CdAg2 in Fd-3m, #227 | revPBE | D(E) averaged from about 0.2 eV below to about 0.2 eV above E_F 0.323 states/eV per atom
NiPb2 in Pnnm, #58 | GGA-PBE | D(E) averaged from about 0.2 eV below to about 0.2 eV above E_F 0.584 states/eV per atom | direction-averaged ω_p 5.135 eV | orientation-averaged ρλ product 12.65 10⁻¹⁶ Ω m²
CaGeH4 in P-6m2, #187 | GGA-PBEsol | D(E) averaged from about 0.2 eV below to about 0.2 eV above E_F 0.098 states/eV per atom
Hf2NbO6 in P-3m1, #164, -0.75% axial strain in the [1-100] direction | RPBE | D(E) averaged from about 0.2 eV below to about 0.2 eV above E_F 0.675 states/eV per atom
TiCo2Al in P4/mmm, #123, -4.5% strain along [001], no Poisson relaxation | r2SCAN meta-GGA | D(E) averaged from about 0.2 eV below to about 0.2 eV above E_F 0.286 states/eV per atom | average Fermi velocity 4.402 10⁵ m/s | spin polarization near the Fermi level 88.63 % | highest spin magnetic moment among all atomic sites 0.801 μB | strain energy E_s 24.37 meV atom⁻¹ | uniaxial stress (+ tensile, − compressive) -15.27 GPa; vs experimental value: unstrained TiCo2Al (Fm-3m): ordered moment 0.35 μB (for Co)
rock-salt GeC in Fm-3m | AM05 | D(E) averaged from about 0.2 eV below to about 0.2 eV above E_F 0.422 states/eV per atom | average Fermi velocity 7.035 10⁵ m/s
TiSe2, two-dimensional (2D) nanosheet | GGA-PBE | D(E) averaged from about 0.2 eV below to about 0.2 eV above E_F 0.275 states/eV per atom
PtCoNiAl in P4mm, #99 | GGA-PBE | D(E) averaged from about 0.2 eV below to about 0.2 eV above E_F 1.048 states/eV per atom | average Fermi velocity 2.250 10⁵ m/s | spin polarization near the Fermi level -46.06 % | highest spin magnetic moment among all atomic sites 1.276 μB | direction-averaged ω_p 4.378 eV | intraband plasma frequency ω_p (E ∥ ab) 4.435 eV
RbC8 in P6/mmm, #191 | PBE+D3(BJ) | D(E) averaged from about 0.2 eV below to about 0.2 eV above E_F 0.232 states/eV per atom
In in Fm-3m, #225 | r2SCAN meta-GGA | D(E) averaged from about 0.2 eV below to about 0.2 eV above E_F 0.444 states/eV per atom | second-order elastic constant C11 41.40 GPa | second-order elastic constant C12 41.83 GPa | second-order elastic constant C44 7.03 GPa
EuAg3Au2 in Cmmm, #65 | GGA-PBEsol (remark: doubtful) | D(E) averaged from about 0.2 eV below to about 0.2 eV above E_F 0.835 states/eV per atom | spin polarization near the Fermi level 55.36 %
LiScNbS4 in P2/m, #10 | GGA-PBE | D(E) averaged from about 0.2 eV below to about 0.2 eV above E_F 0.318 states/eV per atom
MoReS2Se2 in P-6m2, #187 | DFT-LDA | D(E) averaged from about 0.2 eV below to about 0.2 eV above E_F 0.538 states/eV per atom | highest spin magnetic moment among all atomic sites 0.000 μB
Hf2TaS3Se3 in P3m1, #156 | GGA-PBEsol | D(E) averaged from about 0.2 eV below to about 0.2 eV above E_F 0.280 states/eV per atom
La2PtO4 in I4/mmm, #139 | AM05 | D(E) averaged from about 0.2 eV below to about 0.2 eV above E_F 0.266 states/eV per atom
MnAl in Pm-3m | GGA-PBEsol | D(E) averaged from about 0.2 eV below to about 0.2 eV above E_F 0.998 states/eV per atom | average Fermi velocity 2.644 10⁵ m/s | spin polarization near the Fermi level -82.19 % | highest spin magnetic moment among all atomic sites 1.816 μB; vs experimental value: MnAl (τ, P4/mmm): ordered moment 1.94 μB (for Mn)
NiPtAl3 in P3m1 | GGA-PBEsol | D(E) averaged from about 0.2 eV below to about 0.2 eV above E_F 0.209 states/eV per atom
Pb4C3Ge in P3m1, #156 | DFT-LDA | D(E) averaged from about 0.2 eV below to about 0.2 eV above E_F 0.317 states/eV per atom
Pt2NiCuAl5 in P3m1, #156, +1.5% axial strain in the [0001] direction | revTPSS | D(E) averaged from about 0.2 eV below to about 0.2 eV above E_F 0.448 states/eV per atom | uniaxial stress (+ tensile, − compressive) 1.324 GPa
NiGe in Pnma, #62, keeping the PdGe lattice | r2SCAN meta-GGA | D(E) averaged from about 0.2 eV below to about 0.2 eV above E_F 0.371 states/eV per atom
Fe3Co in Cmmm, #65 | DFT-LDA | D(E) averaged from about 0.2 eV below to about 0.2 eV above E_F 1.353 states/eV per atom | average Fermi velocity 2.728 10⁵ m/s | spin polarization near the Fermi level -7.00 % | highest spin magnetic moment among all atomic sites 2.122 μB
In2GaSbAs2 in P3m1, #156, +1.6% axial strain in the [0001] direction | GGA-PBEsol | D(E) averaged from about 0.2 eV below to about 0.2 eV above E_F 0.092 states/eV per atom | strain energy E_s 1.946 meV atom⁻¹ | uniaxial stress (+ tensile, − compressive) 1.348 GPa
ordered Si0.5Ge0.4Sn0.1 in R3m, #160, P = 2 GPa | GGA-PBEsol | D(E) averaged from about 0.2 eV below to about 0.2 eV above E_F 0.100 states/eV per atom
HfVSiGe in Pmm2, on the lattice of TiVSiGe | revPBE | D(E) averaged from about 0.2 eV below to about 0.2 eV above E_F 0.582 states/eV per atom